Task: estimate the DFT-LDA result for potassium nitrite (Imm2).
Answer: cell volume per atom 16.8 Å³ per atom
When KNO2 (Cm) is measured, the volume is 18.41 Å³/atom (diffraction).

Task: estimate the PET-MAD-S 1.6 (machine-learned potential) result for InAl2N3 (Imm2) (+1% biaxial strain in the (010) plane).
Answer: cell volume per atom 12.1 Å³ per atom